Calculated properties

Q: What does DFT-r2SCAN give for SnSb4As3 (R3m)?
A: The density is 6.10 g/cm³, the energy above competing phases is 21 meV/atom, the cohesive energy is 2.76 eV/atom and the states at Fermi level is 0.25 per eV per atom.

Task: estimate the DFT-r2SCAN result for Ca3LaGe4 (calcium lanthanum germanide) (Pmm2, no. 25).
Answer: density 4.52 g/cm³, energy above competing phases 22 meV/atom, cohesive energy 4.01 eV/atom and states at Fermi level 0.40 per eV per atom

Q: What does DFT-r2SCAN give for V2TcC (R-3m)?
A: The volume is 11 Å³/atom.

Q: What does DFT-r2SCAN give for the (22-43) surface of C40 TiSi2 (P6222)?
A: The work function is 4.2 eV.
When TiSi2 (Fddd) is measured, the work function is 4 eV (approximate mid-value of reported values).

Task: estimate the DFT-r2SCAN result for TbVB4 (terbium vanadium boride) (Cmmm, no. 65).
Answer: density 6.96 g/cm³, energy above competing phases -11 meV/atom and states at Fermi level 0.18 per eV per atom

Task: estimate the DFT-r2SCAN result for the (001) surface plane of CaNi5O10 (calcium nickel oxide) (C2/m, no. 12).
Answer: ionization energy 3.6 eV

Q: What does r²SCAN+U give for LiBaV2Si4O12 (P2_1/m, no. 11)?
A: The theoretical band gap is 1.5 eV.

Q: What does Boltzmann equation in r²SCAN+U give for Mg3MnO4 (magnesium manganese oxide) (R-3m, no. 166) (temperature: 300)?
A: The mean width of the phonons, as a share of their frequency, at 300 K by the Boltzmann equation in r2SCAN+U is 1.36 % and the share of the lattice thermal conductivity that is tunnelling between modes at 300 K by the Boltzmann equation in r2SCAN+U is 3.07 %.

Q: What does r²SCAN+U give for Co2FeAu3O6 (C2/m)?
A: The volume is 11 Å³/atom.

Q: What does r²SCAN+rVV10 give for Al2GeTe (I-42d, no. 122) (temperature: 300)?
A: The lattice thermal conductivity in its best direction at 300 K by the Boltzmann equation in r2SCAN is 23.03 W/(m K), the mean lattice thermal conductivity with one isotope of each element at 300 K by the Boltzmann equation in r2SCAN is 23.63 W/(m K), the share of the heat-carrying phonons' scattering that is by four-phonon collisions at 300 K by the Boltzmann equation in r2SCAN is 9.2 %, the free path beyond which half of the heat is carried at 300 K by the Boltzmann equation in r2SCAN is 338.5 nm, the lattice thermal conductivity along a at 300 K by the Boltzmann equation in r2SCAN is 23.03 W/(m K) and the lattice thermal conductivity along b at 300 K by the Boltzmann equation in r2SCAN is 23.03 W/(m K).

Q: What does phonons alone in r²SCAN, at 300 K give for ZrBeBC (P-3m1, no. 164)?
A: The mean free path of electrons at 300 K in r2SCAN is 7.0 nm.

Q: What does r²SCAN+rVV10 with the gap of HSE06, with independent particles give for Li3AgPb2Te4 (P3m1) (gap: HSE06, wavelength: 365, period: 100, width: 30, height: 100)?
A: The film's refractive index n at 365 nm is 4.08 and the film's extinction coefficient k at 365 nm is 2.45.

Task: estimate the r²SCAN, quasi-harmonic to first order result for rhombohedral Lu6MoO12.
Answer: mean linear thermal expansion at 300 K by r2SCAN 8.5 10⁻⁶/K, mean linear thermal expansion from 300 to 1000 K by r2SCAN 9.7 10⁻⁶/K, mean Grüneisen parameter at 300 K by r2SCAN 1.60 and thermal pressure coefficient at 300 K by r2SCAN 4.11 MPa/K

Q: What does DFT-r2SCAN give for TlGaSi7Te12 (P1, no. 1) (temperature: 300)?
A: The lattice thermal conductivity in its best direction at 300 K by the Boltzmann equation in r2SCAN is 0.40 W/(m K), the mean lattice thermal conductivity with one isotope of each element at 300 K by the Boltzmann equation in r2SCAN is 0.35 W/(m K), the share of the heat-carrying phonons' scattering that is by four-phonon collisions at 300 K by the Boltzmann equation in r2SCAN is 24.7 %, the free path beyond which half of the heat is carried at 300 K by the Boltzmann equation in r2SCAN is 23.0 nm, the lattice thermal conductivity along a at 300 K by the Boltzmann equation in r2SCAN is 0.34 W/(m K) and the lattice thermal conductivity along b at 300 K by the Boltzmann equation in r2SCAN is 0.35 W/(m K).

Q: What does r²SCAN+D4 give for Se2O5 (P21/c)?
A: The density is 3.67 g/cm³ and the energy above competing phases is 77 meV/atom.

Task: estimate the r²SCAN+rVV10 result for Be5ZnAs2Se3 (I-4m2, no. 119).
Answer: shear modulus 52 GPa and Young's modulus 129 GPa

Q: What does DFT-HSE06 give for SrAl2O4 (P21)?
A: The theoretical least direct gap is 6.04 eV.
Measurements on SrAl2O4 (P21) find an optical gap of 6.5 eV (onset of fundamental absorption in VUV spectra).

Task: estimate the r²SCAN+rVV10 result for Mg2Zr2N3 (magnesium zirconium nitride) (R-3m, no. 166).
Answer: formation energy -1.5 eV/atom

Q: What does DFT-r2SCAN give for CoTe2 (Pnma)?
A: The net magnetic moment is 0.0 μB/atom.

Q: What does r²SCAN+rVV10 give for K4Pr2Se3S4 (P2, no. 3)?
A: The bulk modulus is 34 GPa.

Task: estimate the DFT-r2SCAN result for WRhPd intermetallic (Imm2, no. 44) (remark: with spin-orbit coupling).
Answer: energy above competing phases 51 meV/atom

Task: estimate the DFT-HSE06 result for Ba4In8Ge15 (barium indium germanide) (R3, no. 146).
Answer: theoretical band gap 0.9 eV

Q: What does r²SCAN, of the electrons alone, at long wavelengths give for Li3La5Ti6Nb2O26 (P2, no. 3)?
A: The birefringence is 0.117 and the refractive index is 2.240.

Task: estimate the DFT-r2SCAN result for the (211) surface of YMgAu2 (Fm-3m) (remark: perhaps lowered by a distortion).
Answer: surface energy 1.1 J/m2